MoPtPd (Imm2, #44) / r2SCAN / average volume per atom: 15 A^3/atom
AgBi2O3F (P21/m) / SevenNet-l3i5+D3(BJ) (machine-learned potential) / average volume per atom: 16 A^3/atom
Mg2CdHgSeTe3 (Pm) / vdW-DF3-opt2 / average volume per atom: 33 A^3/atom
HfTa₄N₄ (I4/m, #87) / SG4 / average volume per atom: 12 A^3/atom
PdNi₅Se₈ (F4̄3m, #216) / MACE-MPA-0 (machine-learned potential) / average volume per atom: 19 A^3/atom
YTi₂Al₄ (I4/mmm, #139) / r2SCAN / average volume per atom: 18 A^3/atom
MgZnMo₂O₈ (P2, #3) / r2SCAN / average volume per atom: 11 A^3/atom
Be₂SnGeP₄ (I4̄, #82) / HSE06 / average volume per atom: 18 A^3/atom
ZrW2CrN2 (P4mm) / r2SCAN / average volume per atom: 12 A^3/atom
Cd2Zn3HgS5Te (P1) / HSE06 / average volume per atom: 24 A^3/atom
ordered Ag₂Al₀.₅Ga₀.₅ (Pm, #6) / PET-MAD-S 1.6 (machine-learned potential) / average volume per atom: 17 A^3/atom
HfAg₅ (P4/mmm, #123) / r2SCAN / average volume per atom: 18 A^3/atom
CdInAsS (R3m) / PBEsol / average volume per atom: 27 A^3/atom
VSnSe4 (C2/m) / r2SCAN+D3(BJ) / average volume per atom: 23 A^3/atom
BaNiSi (P4/nmm) / MACE-MPA-0 (machine-learned potential) / average volume per atom: 28 A^3/atom
CrSb3SeS7 (R3m) / rev-vdW-DF2 / average volume per atom: 23 A^3/atom
Ta2Mo (P4/mmm) / N12 / average volume per atom: 17 A^3/atom
Ti4Pt5Zn (P4/mmm) / PBEsol / average volume per atom: 15 A^3/atom
ZrRu₃C (R3̄m, #166) / r2SCAN / average volume per atom: 14 A^3/atom
Cu₃Ga (Pmmn, #59) / PET-OMAD-S (machine-learned potential) / average volume per atom: 12 A^3/atom
SrTeV₂O₈ (C2/m, #12) / PBEsol / average volume per atom: 16 A^3/atom; vs experimental value: SrTeV2O8 (P-1): volume = 14.86 Å³/atom (293 K, diffraction)
CuAsSe₂ (Pna2₁, #33) / PBEsol / average volume per atom: 22 A^3/atom
Hf2ZrTiSe8 (C2/m) / rev-vdW-DF2 / average volume per atom: 25 A^3/atom
Ca₂IrRhAl (Imm2, #44) / r2SCAN / average volume per atom: 20 A^3/atom